Benchmark for EuRhAl4Si2 (P4/mmm)

Lattice constant a. Calculations give 4.143 Å with GGA-PBEsol. In the lab it is 4.176 Å (295 K, diffraction).

Net moment. Calculations give 0.853 μB/atom with GGA-PBEsol and 0 μB/atom with r²SCAN. In the lab it is 0.875 μB (saturation moment per atom, tetragonal ordered KCu4S3-type, single crystal, 1.8 K, isothermal magnetization).

Lattice constant c. Calculations give 8.198 Å with GGA-PBEsol. In the lab it is 8.289 Å (single crystal, 295 K, single-crystal X-ray diffraction).

Volume. Calculations give 17.57 Å³/atom with GGA-PBEsol, 17.9 Å³/atom with r²SCAN and 18.03 Å³/atom with MACE-MPA-0 (machine-learned potential). Experiment gives 18.07 Å³/atom (295 K, diffraction).